Simulation summary

- Bi3O4Cl [C2/c]: revTPSS E_f -1.26 eV atom⁻¹
- Na2Ti2As2O [No. 139]: rVV10 calculated electronic band gap 0.00 eV
- NaCl-type SmTe, 4f states included as valence states: RPBE P-wave velocity 3.04 km s⁻¹, shear sound velocity 1.84 km s⁻¹, θD 179 K; vs measured: Debye temperature 151 K (NaCl type, 298 K, diffraction, X-ray Debye-Waller factors)
- orthorhombic α-CuSCN: r2SCAN+rVV10 lattice parameter along the a axis 6.518 Å, cell parameter along the b axis 10.964 Å, c-axis length 7.071 Å; vs measured: a = 6.662, b = 10.994, c = 7.224 Å (diffraction, on the paper's own axes)
- triclinic CuWO4: r2SCAN, Reuss's bound, as under hydrostatic pressure bulk elastic modulus 86 GPa; vs measured: bulk modulus 139 GPa (triclinic cuproscheelite, high-pressure powder x-ray diffraction)
- CoTiO3 [R-3]: DFT-PBEsol volume 9.9 Å³/atom; vs measured: volume 10.27 Å³/atom (diffraction)
- defect chalcopyrite CdIn2Te4 [I-4]: rev-vdW-DF2 E_f -0.33 eV atom⁻¹
- NH4Cl phase III: DFT (LDA) polycrystalline shear modulus G 17.7 GPa, E (polycrystalline average) 45.7 GPa, Poisson coefficient ν in the isotropic approximation 0.287, elastic tensor component C11 55.8 GPa, elastic tensor component C12 25.6 GPa, elastic tensor component C13 25.6 GPa
- InF3 [R-3c], on the r2SCAN structure: LC-ωPBE calculated electronic band gap 12.19 eV; vs measured: band gap 8.2 eV
- C15 CePt2: r2SCAN+rVV10, corrected for spin-orbit coupling E_f -1.08 eV atom⁻¹
- kesterite Cu2ZnSnS4: SCAN lattice parameter along the a axis 5.400 Å, c-axis length 10.803 Å; vs measured: a = 5.424, c = 10.861 Å (kesterite)
- A15 Cr3Ga [No. 223]: RPBE lattice parameter along the a axis 4.626 Å; vs measured: a = 4.65 Å (A15)